Calculated properties

Crystal	Space group	Case	experiment	Method	Remark	Result
K2Li2SeTe	P4mm	+1.2% uniaxial strain along [110]	-	r2SCAN meta-GGA	-	low-frequency dielectric constant 8.4
ordered Hf2Ge0.5Si0.5	No. 97	-	-	r2SCAN meta-GGA	-	unit-cell edge length a 6.576 angstrom; unit-cell parameter c 5.234 angstrom; crystallographic density Dx 11.95 g/cc; mean distance to the closest neighbouring atom 2.744 angstrom
CuMnAs	P4/nmm	-3% biaxial strain in the (001) plane, other dimensions held	-	DFT (PBEsol)	not the ground state	mean distance to the closest neighbouring atom 2.351 angstrom; shortest Cu–neighbor distance in the first coordination shell 2.428 angstrom; distance from copper to the furthest atom in its first coordination sphere 2.476 angstrom
Ta4W4CuRu	No. 65	-	-	r2SCAN meta-GGA	-	mean nearest-neighbour (NN) distance of copper for a coordination number of 8 2.736 angstrom
SrSiN2	I-42d	-	SrSiN2 (P21/c): optical gap = 4.2 eV (roughly, at an unstated temperature)	HSE06 hybrid DFT	-	calculated band gap Eg 4.66 eV
Pd2InF8	C2/m	-	-	rVV10	-	softest optical mode frequency at q = 0 (negative if unstable) 72.80 cm^-1
BaSc2Te4	Cccm	-	-	PET-OMAD-S (machine-learned potential)	-	V/N 37.1 A^3/atom
Pd5Al	C2/m	-	-	r2SCAN-L	-	ΔEf -0.41 eV per atom
Co4GaAl2Sn	No. 47	-	-	AM05	-	total magnetic moment per atom 0.19 μB/atom
Na2ScSbS4	P2/m	-	-	DFT (PBEsol)	without LO-TO splitting	highest-frequency Γ mode without LO–TO splitting 297 cm^-1
LiSrBi	No. 194	-	-	DFT (PBEsol)	-	harmonic mean of the directional hole effective masses 0.094 m_e; polycrystalline shear modulus in the Voigt-Reuss-Hill approximation 26.50 GPa; isotropic Young's modulus in the Voigt–Reuss–Hill (VRH) scheme 62.34 GPa; second-order elastic constant C11 75.91 GPa; second-order elastic constant C12 13.20 GPa
ordered Cs0.5K0.5HI2	No. 97	-	-	DFT-LDA	-	softest optical mode frequency at q = 0 (negative if unstable) 16.59 cm^-1
BeTe	F-43m	-2.25% uniaxial strain along [110]	-	GFN1-xTB (tight binding)	-	energy difference ΔE with respect to the unstrained lattice 5.265 meV/atom; uniaxial normal stress (compression negative) -3.540 GPa
Li3Cl2At	No. 44	-	-	DFT (PBEsol)	doubtful	harmonic mean of the directional hole effective masses 0.805 m_e
SnGe2C2	No. 44	-	-	r2SCAN meta-GGA	without LO-TO splitting	highest-frequency Γ mode without LO–TO splitting 737 cm^-1
BaZnGaSn2	No. 119	-	-	PET-MAD-S 1.6 (machine-learned potential)	-	second-order elastic constant C44 23.25 GPa; νH 0.382; isotropic aggregate VP 2.994 km s⁻¹; polycrystalline transverse sound velocity 1.309 km s⁻¹; Debye temperature ΘD from the average sound velocity 146.9 K
SrAgBi	No. 194	-	-	DFT (PBEsol)	-	softest optical mode frequency at q = 0 (negative if unstable) -30.13 cm^-1
SrAgPO4	No. 63	-	-	r2SCAN+D4	-	low-frequency dielectric constant 10.3
InGa4AlSb6	No. 156	-4.5% strain along [11-20], no Poisson relaxation	-	r2SCAN meta-GGA	-	mean distance to the closest neighbouring atom 2.631 angstrom; shortest Sb–neighbor distance in the first coordination shell 2.620 angstrom; distance from antimony to the furthest atom in its first coordination sphere 2.796 angstrom
MgTaCu2	No. 225	-	-	DFT-LDA	-	softest optical mode frequency at q = 0 (negative if unstable) 143.7 cm^-1
ordered Rb0.5Cs0.5ScTe2	No. 187	-	-	evGW@r2SCAN	-	calculated smallest direct gap 3.280 eV
Mg2Y2LuIn	No. 164	-	-	DFT (PBEsol)	-	bulk modulus B 53 GPa
Au2In	No. 227	-	-	TPSS	-	V/N 20.3 A^3/atom
InGa2Al3Sb6	P3m1	-	-	r2SCAN meta-GGA	without LO-TO splitting	highest-frequency Γ mode without LO–TO splitting 328 cm^-1